DFT results

GaHfS (P4/nmm), neutral S-site vacancy, supercell size: 48 atoms | DFT-HSE06 | density of states within about 0.4 eV of the Fermi level 0.268 states/eV per atom
MoTa₈ (I4/mmm) | DFT-PBEsol | density of states within about 0.4 eV of the Fermi level 1.162 states/eV per atom
RhIr₄La₂Ge₃ (P4̄m2) | HSE12s | density of states within about 0.4 eV of the Fermi level 0.420 states/eV per atom
Ga₃AlCu₄Ag₄Ti₄ (P4̄3m) | TM | density of states within about 0.4 eV of the Fermi level 0.546 states/eV per atom
Ti4C3Sb (C2/m) | SCAN+rVV10 (remark: doubtful: this method may have relaxed the cell to another structure than the given one) | density of states within about 0.4 eV of the Fermi level 0.526 states/eV per atom
Pd₉Ta₂Mg (P4/mmm), neutral Ta-on-Pd antisite defect (site 3 of 4), supercell size: 24 atoms | DFT-r2SCAN | density of states within about 0.4 eV of the Fermi level 0.370 states/eV per atom
Au₂Ca₄Sr (P2₁/m) | DFT-HSE06 | density of states within about 0.4 eV of the Fermi level 0.658 states/eV per atom
Hf5Fe2Au (I4/mcm), neutral Hf vacancy (14-fold site), 32-atom cell | DFT-HSE06 | density of states within about 0.4 eV of the Fermi level 0.599 states/eV per atom
Nb₂Ti₂CN₃ (P4/mmm) | r2SCAN+D3(BJ)-ATM | density of states within about 0.4 eV of the Fermi level 0.426 states/eV per atom
ZnCu₆Pd (P6̄m2) | HISS | density of states within about 0.4 eV of the Fermi level 0.226 states/eV per atom
Zr₃Hf₂Se₇Te₃ (P1), As-for-Se substitution (site 4 of 7), 1 out of 14 | rVV10 | density of states within about 0.4 eV of the Fermi level 0.202 states/eV per atom
IrTiGe (P6̄m2) | DFT-HSE06 | density of states within about 0.4 eV of the Fermi level 0.500 states/eV per atom
D022 Al₃Nb, Pd-for-Al substitution (site 1 of 2), 1 out of 27 | DFT-PBEsol | density of states within about 0.4 eV of the Fermi level 0.335 states/eV per atom
Ga₉Hf₂Sc (P4/mmm) | DFT-r2SCAN | density of states within about 0.4 eV of the Fermi level 0.323 states/eV per atom
Au3Ag7Sn (P3m1) | DFT-PBEsol | density of states within about 0.4 eV of the Fermi level 0.287 states/eV per atom
Ga₂PdY₃Mg₃ (P31m), neutral Pd-on-Ga antisite defect, supercell size: 27 atoms | DFT-HSE06 | density of states within about 0.4 eV of the Fermi level 0.600 states/eV per atom
TiSn₂S₄Se₂ (C2/m) | rVV10 | density of states within about 0.4 eV of the Fermi level 0.240 states/eV per atom | shear modulus (Hill average) 18.70 GPa | Young's modulus (Hill average) 47.92 GPa | Poisson's ratio (Hill average) 0.281
Nb6PtAl (Pm-3), Si substituting for Al, 1 in 4 | DFT-PBEsol | density of states within about 0.4 eV of the Fermi level 1.135 states/eV per atom
Hf₅Te₄ (I4/m), Na-for-Hf substitution (12-fold site), 1 out of 15 | DFT-r2SCAN | density of states within about 0.4 eV of the Fermi level 0.523 states/eV per atom
InNiRh₂B (P2/m), Se-for-B substitution, 1 out of 6 | DFT-HSE06 | density of states within about 0.4 eV of the Fermi level 0.294 states/eV per atom
GaMnMg₁₄ (P6̄m2), neutral Mn-on-Mg antisite defect (next to 12 Mg), supercell size: 48 atoms | r2SCAN+rVV10 | density of states within about 0.4 eV of the Fermi level 0.403 states/eV per atom | spin polarisation near the Fermi level -21.69 % | net spin moment of the cell 16.17 μB | largest spin moment on one atom 4.394 μB
Fe₁₀O₁₁ (P1̄), Co-for-Fe substitution (site 3 of 5), 1 out of 20 | DFT-PBEsol (remark: not the ground state) | density of states within about 0.4 eV of the Fermi level 0.732 states/eV per atom | spin polarisation near the Fermi level -59.78 % | net spin moment of the cell 82.79 μB | largest spin moment on one atom 3.647 μB
ZrScBa₂O₆ (Fm3̄m), neutral native Ba interstitial, supercell size: 30 atoms | SOGGA | density of states within about 0.4 eV of the Fermi level 0.580 states/eV per atom
Zn₂CuTi₃ (P4/mmm) | DFT-r2SCAN | density of states within about 0.4 eV of the Fermi level 1.065 states/eV per atom
InNi₃RuSi₇ (P1), closely spaced impurity pair | DFT-PBEsol | density of states within about 0.4 eV of the Fermi level 0.291 states/eV per atom | interaction energy of the pair (negative for attraction) -0.286 eV
In₄Ni₂MgCa (Amm2), Cd-for-Ca substitution, 1 out of 4 | DFT-PBEsol | density of states within about 0.4 eV of the Fermi level 0.434 states/eV per atom
Ni₂Ti₂HfSi₃ (Pm), Mn-for-Ni substitution (5-fold site), 1 out of 8 | DFT-PBEsol | density of states within about 0.4 eV of the Fermi level 0.816 states/eV per atom
GaIrV₆ (Pm3̄) | DFT-PBEsol | density of states within about 0.4 eV of the Fermi level 0.979 states/eV per atom
RhPd3 (Pm-3m), neutral Rh vacancy, 32-atom cell | BEEF-vdW | density of states within about 0.4 eV of the Fermi level 1.868 states/eV per atom
Ta₂PtS₆ (C2/m), Se-for-S substitution (site 2 of 3), 1 out of 18 | DFT-r2SCAN | density of states within about 0.4 eV of the Fermi level 0.101 states/eV per atom
FeB₄ (Pnnm), C-for-B substitution (6-fold site), 1 out of 32 | DFT (LDA) | density of states within about 0.4 eV of the Fermi level 0.312 states/eV per atom
Co₄N (Pm3̄m) | DFT (LDA) | density of states within about 0.4 eV of the Fermi level 1.278 states/eV per atom | spin polarisation near the Fermi level -63.86 % | largest spin moment on one atom 1.846 μB [experiment: Co4N (Pm-3m): ordered moment 1.48 μB (film, for Co, 300 K, XMCD)]